DFT results

BaHgS₂ (Pmc2₁, No. 26), geometry optimized at the r²SCAN+rVV10 level by G0W0 from PBE → calculated band gap 2.02 eV
As₂K₃S₈Sm (C2/c, No. 15), geometry optimized at the r²SCAN+rVV10 level by DD-RSH-CAM (remark: 4f levels left out) → calculated band gap 3.82 eV; vs lab value: band gap = 2.2 eV (UV/vis/NIR spectroscopy)
rhombohedral Cl₃CsGe, geometry optimized at the r²SCAN+rVV10 level by G0W0 from PBE → calculated band gap 3.17 eV
alpha-Li₃N, geometry optimized with r2SCAN by HSE06 hybrid DFT → calculated band gap 2.00 eV; vs lab value: band gap = 2.2 eV (300 K)
tetragonal TlInSe2 (I4/mcm) by HSE06+D3 → calculated band gap 0.93 eV; vs lab value: band gap = 1.1 eV
xenotime YPO4 (I41/amd), on the r2SCAN structure by evGW0 → calculated band gap 9.61 eV; vs lab value: optical gap = 8.55 eV (powder, 7 K, exciton peak in VUV luminescence excitation spectrum)
β-AgI by HSE06 hybrid DFT → calculated band gap 2.52 eV; vs lab value: band gap = 2.8 eV
CsTe₃TmZn (Cmcm, No. 63) by DFT (PBE) (remark: 4f levels left out) → calculated band gap 1.38 eV
orthorhombic Bi₂S₃, geometry optimized at the r²SCAN+rVV10 level by CAM-B3LYP → calculated band gap 4.35 eV; vs lab value: band gap = 1.25 eV (orthorhombic)
rhombohedral AgO₃Ta (R3c, No. 161), geometry optimized with r2SCAN by r2SCAN with spin-orbit coupling → calculated band gap 2.28 eV
wurtzite GaN (P63mc) by HSE06 hybrid DFT → calculated band gap 3.17 eV; vs lab value: band gap = 3.39 eV (2H, 300 K)
yellow-phase CsI₃Sn (Pnma, No. 62), geometry optimized at the r²SCAN+rVV10 level by HSE06 with spin-orbit coupling → calculated band gap 2.52 eV
B₆BrK₃O₁₀ (R3m, No. 160) by PBE0 → calculated band gap 7.39 eV
defect chalcopyrite Ga₂HgS₄ (I4̄, No. 82), geometry optimized with r2SCAN by mBJ → calculated band gap 2.72 eV; vs lab value: band gap = 2.84 eV (defect chalcopyrite, 298 K)
stannite-type Cu₂GeSe₄Zn by DFT (PBEsol) → calculated band gap 0.00 eV; vs lab value: Cu2GeSe4Zn (tetragonal): band gap = 1.63 eV
LaB6 (Pm-3m) by optB88-vdW → calculated band gap 0.00 eV
scheelite-type MoO₄Pb, geometry optimized with r2SCAN by HSE06 hybrid DFT → calculated band gap 3.74 eV
terbium iron garnet (Fe₅O₁₂Tb₃) by HSEsol (remark: 4f levels left out) → calculated band gap 3.02 eV
Rb3Ta2AsS11 (Cc), on the r2SCAN+rVV10 structure by G0W0 from HSE06 → calculated band gap 3.56 eV; vs lab value: optical gap = 2.21 eV (powder, electronic absorption spectroscopy)
corundum-type Mg₄O₉Ta₂ (P3̄c1, No. 165) by PBE0 → calculated band gap 6.79 eV
AsCeRh (Pnma, No. 62) by DFT (PBE) → calculated band gap 0.00 eV
Ba3MgTa2O9 (P-3m1), on the r2SCAN structure by an optimally tuned hybrid with spin-orbit coupling → calculated band gap 5.48 eV
Ba₂S₄Zr (I4/mmm, No. 139), geometry optimized at the r²SCAN+rVV10 level by DD-r2SCANH with spin-orbit coupling → calculated band gap 1.73 eV
orthoferrite FeO₃Tm by HSEsol (remark: 4f levels left out) → calculated band gap 3.54 eV